First-principles data

Formula, Symmetry, System, Functional, Remark, Result, experiment
beta-In2S3, -, -, HSE, -, calculated bandgap energy 1.87 eV, "band gap = 2.1 eV (β, indirect)"
Zn18IrW17N36, P1, -, r²SCAN, -, cell volume per atom 9.9 Å³ per atom, -
MgIn2SnAs4, "I-42m, #121", Fe_Sn defect, "the study of a defect (r2SCAN+rVV10, against HSE06's band edges)", -, defect formation enthalpy at mid-gap E_F under the growth conditions most favourable to the defect 1.65 eV, -
AgCuZnSiTeS3, "P1, #1", -, HSE, -, calculated min. direct gap 2.32 eV; calculated E_gap with SO coupling 2.28 eV, -
alpha-Zn3P2, P42/nmc, -, HSE, -, calculated bandgap energy 1.21 eV, band gap = 1.5 eV
Ti3O4(100) surface, "I4/mmm, #139", slab: large, the study of adsorption in BEEF-vdW (on RPBE's structures), -, standard deviation of the hydrogen adsorption energy over the BEEF-vdW ensemble 0.15 eV, -
Sr2Sn, Pnma, -, r²SCAN, -, modulus of elasticity in shear 16 GPa; Young's modulus 40 GPa, -
LiGe2N3, "Cmc21, #36", -, HSE, -, calculated bandgap energy 4.38 eV, "optical gap = 3.9 eV (at room temperature, by diffuse reflectance, on a powder)"
GaAl3N4, "Cm, #8", -, derived from a search for surface states (r2SCAN), may differ on a face or cut of like energy, surface-to-bulk band gap ratio (semilocal DFT) 71 %, -
Cs8Cd7In8CrF48, P1, -, r²SCAN, -, cell volume per atom 17.9 Å³ per atom, -
Zr4BeN2(130) surface, "Cmcm, #63", -, r²SCAN, -, surface energy σ 1.87 J m-2, -
ScGa15Al16As32, I-42m, (103) surface, r²SCAN, may be polar, surface energy σ 1.05 J m-2, -
TiPt6Ga, "P4/mmm, #123", B_i defect, BEEF-vdW, -, binding energy of a single interstitial B atom -0.22 eV; volume occupied by a single inserted B atom 12.0 Å^3; total magnetic moment of the cell with one extra B atom relative to the pristine cell 0.00 Bohr magnetons, -
In2O(PO4), "P-1, #2", -, r2SCAN+rVV10, -, modulus of elasticity in shear 53 GPa; Young's modulus 137 GPa, -
Gd2TeO6, "P212121, #19", -, HSE, -, calculated bandgap energy 5.10 eV, -
Mn6Si2B, "P-62m, #189", -, GGA-PBEsol, -, enthalpy of formation -0.33 eV atom⁻¹, -
La3Cu28ScO48, "R3, #146", -, r2SCAN+U, -, enthalpy of formation -0.96 eV atom⁻¹, -
Ti6AlSb, Pm-3, -, GGA-PBEsol, -, modulus of elasticity in shear 46 GPa; Young's modulus 123 GPa, -
Ba3LaO4, "C2/m, #12", -, r²SCAN, -, incompressibility 84 GPa, -
Ti3Fe5P4, "Pm, #6", -, r²SCAN, -, maximum local magnetic moment 2.75 Bohr magnetons; magnetic polarization J 0.00 T; absolute value of the spin polarization at E_F 0.00 %; energetic preference for ferromagnetism over the lowest-lying alternative ordering -26 meV per magnetic atom, -
ScGe, "Cmcm, #63", -, r2SCAN+rVV10, -, modulus of elasticity in shear 66 GPa; Young's modulus 162 GPa, -
HfCu2, I4/mmm, -, r²SCAN, -, magnetic moment per atom 0.00 μB per atom, -
HfZr, "P4/mmm, #123", spin-restricted, r²SCAN, -, cell volume per atom 22.8 Å³ per atom, -
Sb3AsTe6, "R3m, #160", -, "the study of doping limits (r2SCAN+rVV10, against HSE06's band edges)", -, p-type doping limit above the VBM -0.29 eV; n-type doping limit below the CBM 0.24 eV, -